1. Si in Pm-3m: PBEsol mean atomic volume 16 Å³ per atom [measured: Si (Fd-3m): volume = 20.02 Å³/atom (298 K, diffraction)]